cubic strontium chloride | DFT (r2SCAN) | isotropic average of the lattice thermal conductivity tensor at 300 K: 2.917 W/mK | isotopically pure lattice thermal conductivity κ_pure at 300 K, averaged over x, y and z: 2.940 W/mK [lab value: thermal conductivity = 2.3 W/(m K) (300 K)]
YInN2 in P3m1, trigonal | PET-OMat-S (machine-learned potential) (remark: doubtful) | isotropic average of the lattice thermal conductivity tensor at 300 K: 31.76 W/mK | in-plane (⊥ c) lattice thermal conductivity at 300 K: 34.96 W/mK | c-axis phonon thermal conductivity κ_ph at T = 300 K: 25.36 W/mK | isotopically pure lattice thermal conductivity κ_pure at 300 K, averaged over x, y and z: 31.84 W/mK
zinc telluride (ZnTe) | DFT (r2SCAN) | isotropic average of the lattice thermal conductivity tensor at 300 K: 19.84 W/mK | isotopically pure lattice thermal conductivity κ_pure at 300 K, averaged over x, y and z: 20.78 W/mK [lab value: thermal conductivity = 0.18 W/(cm K) (cubic, 300 K)]
thallium bismuth sulfide (TlBiS2) in R-3m, rhombohedral | DFT-PBEsol (remark: doubtful) | isotropic average of the lattice thermal conductivity tensor at 300 K: 1.309 W/mK | in-plane (⊥ c) lattice thermal conductivity at 300 K: 1.416 W/mK | c-axis phonon thermal conductivity κ_ph at T = 300 K: 1.093 W/mK | isotopically pure lattice thermal conductivity κ_pure at 300 K, averaged over x, y and z: 1.309 W/mK [lab value: thermal conductivity = 0.875 W/(m K) (300 K)]
rhombohedral Al4C3 in R-3m, +2.4% uniaxial strain along [11-20] | PET-OMAD-S (machine-learned potential) | isotropic average of the lattice thermal conductivity tensor at 300 K: 18.07 W/mK | in-plane (⊥ c) lattice thermal conductivity at 300 K: 19.18 W/mK | c-axis phonon thermal conductivity κ_ph at T = 300 K: 15.84 W/mK | isotopically pure lattice thermal conductivity κ_pure at 300 K, averaged over x, y and z: 18.11 W/mK
ordered Mg0.75Zn0.25O in P-6m2, hexagonal, pressure: 6 GPa | PET-MAD-S 1.6 (machine-learned potential) | isotropic average of the lattice thermal conductivity tensor at 300 K: 39.17 W/mK | in-plane (⊥ c) lattice thermal conductivity at 300 K: 32.53 W/mK | c-axis phonon thermal conductivity κ_ph at T = 300 K: 52.47 W/mK | isotopically pure lattice thermal conductivity κ_pure at 300 K, averaged over x, y and z: 41.39 W/mK
ordered Cd0.75Hg0.25Se in P3m1, trigonal | PET-OMAD-S (machine-learned potential) | isotropic average of the lattice thermal conductivity tensor at 300 K: 1.740 W/mK | in-plane (⊥ c) lattice thermal conductivity at 300 K: 1.893 W/mK | c-axis phonon thermal conductivity κ_ph at T = 300 K: 1.432 W/mK | isotopically pure lattice thermal conductivity κ_pure at 300 K, averaged over x, y and z: 1.756 W/mK
C40 CrSi2 in P6222, -0.5% biaxial strain in the (0001) plane | PET-OMat-S (machine-learned potential) | isotropic average of the lattice thermal conductivity tensor at 300 K: 20.93 W/mK | in-plane (⊥ c) lattice thermal conductivity at 300 K: 19.89 W/mK | c-axis phonon thermal conductivity κ_ph at T = 300 K: 23.01 W/mK | isotopically pure lattice thermal conductivity κ_pure at 300 K, averaged over x, y and z: 21.79 W/mK [lab value: unstrained CrSi2 (P6222): thermal conductivity = 10.2 W/(m K) (300 K, bulk sample), thermal conductivity = 10.5 W/(m K) (single crystal, in the basal plane, 300 K, less the electrons' part), thermal conductivity = 14.5 W/(m K) (single crystal, along c, 300 K, less the electrons' part)]
ordered Sc0.5Al0.5N in P3m1, trigonal, -2.4% (0001) biaxial strain | PET-OMAD-S (machine-learned potential) | isotropic average of the lattice thermal conductivity tensor at 300 K: 68.46 W/mK | in-plane (⊥ c) lattice thermal conductivity at 300 K: 83.47 W/mK | c-axis phonon thermal conductivity κ_ph at T = 300 K: 38.43 W/mK | isotopically pure lattice thermal conductivity κ_pure at 300 K, averaged over x, y and z: 68.50 W/mK
germanium (Ge) | PET-OMat-S (machine-learned potential) | isotropic average of the lattice thermal conductivity tensor at 300 K: 48.76 W/mK | isotopically pure lattice thermal conductivity κ_pure at 300 K, averaged over x, y and z: 54.33 W/mK [lab value: thermal conductivity = 0.599 W/(cm K) (300 K, high-purity)]
SrSe2 in C2/c, monoclinic | PET-MAD-S 1.6 (machine-learned potential) | isotropic average of the lattice thermal conductivity tensor at 300 K: 1.656 W/mK | isotopically pure lattice thermal conductivity κ_pure at 300 K, averaged over x, y and z: 1.668 W/mK
LaSc3GaN5 in R3m, rhombohedral | DFT (r2SCAN) (remark: doubtful) | isotropic average of the lattice thermal conductivity tensor at 300 K: 2.050 W/mK | c-axis phonon thermal conductivity κ_ph at T = 300 K: 1.485 W/mK | isotopically pure lattice thermal conductivity κ_pure at 300 K, averaged over x, y and z: 2.051 W/mK
CaO2 in Pna21 | DFT-PBEsol | isotropic average of the lattice thermal conductivity tensor at 300 K: 7.153 W/mK | isotopically pure lattice thermal conductivity κ_pure at 300 K, averaged over x, y and z: 7.206 W/mK
Mg5ZnO6 in R32, rhombohedral, -0.5% (0001) biaxial strain | DFT (r2SCAN) | isotropic average of the lattice thermal conductivity tensor at 300 K: 27.32 W/mK | in-plane (⊥ c) lattice thermal conductivity at 300 K: 20.73 W/mK | c-axis phonon thermal conductivity κ_ph at T = 300 K: 40.50 W/mK | isotopically pure lattice thermal conductivity κ_pure at 300 K, averaged over x, y and z: 28.26 W/mK
2H delafossite silver aluminate | PET-MAD-S 1.6 (machine-learned potential) | isotropic average of the lattice thermal conductivity tensor at 300 K: 43.68 W/mK | in-plane (⊥ c) lattice thermal conductivity at 300 K: 47.34 W/mK | c-axis phonon thermal conductivity κ_ph at T = 300 K: 36.37 W/mK | isotopically pure lattice thermal conductivity κ_pure at 300 K, averaged over x, y and z: 44.29 W/mK
In4As3Sb in P-4m2 | PET-OMAD-S (machine-learned potential) | isotropic average of the lattice thermal conductivity tensor at 300 K: 9.188 W/mK | in-plane (⊥ c) lattice thermal conductivity at 300 K: 9.873 W/mK | c-axis phonon thermal conductivity κ_ph at T = 300 K: 7.818 W/mK | isotopically pure lattice thermal conductivity κ_pure at 300 K, averaged over x, y and z: 9.210 W/mK